{"formula": "NaYSe2 (sodium yttrium selenide)", "sg": "R-3m", "xc": "r2SCAN", "crystal density [g/cc]": 4.38, "energy above the convex hull of competing phases [meV/atom]": -147, "crystal binding energy relative to isolated atoms [eV/atom]": 4.56}
{"formula": "intermetallic Lu4IrAu3", "sg": "Im-3m", "xc": "r2SCAN", "B_0 [GPa]": 119}
{"formula": "KCoAsO4", "sg": "P63", "xc": "r²SCAN+U", "maximum on-site magnetic moment [Bohr magnetons]": 2.50, "volume magnetization μ_0M [T]": 0.00, "energy of the lowest non-ferromagnetic order relative to the ferromagnetic state [meV per magnetic atom]": -2, "measured": "KCoAsO4 (R-3): saturation moment per atom 0.3143 μB (powder, in a saturating field, 2 K, SQUID magnetisation)"}
{"formula": "indium orthoarsenate", "sg": "Cmcm", "xc": "r²SCANh", "calculated smallest direct gap [eV]": 3.52, "crystal density [g/cc]": 5.40, "energy above the convex hull of competing phases [meV/atom]": -84}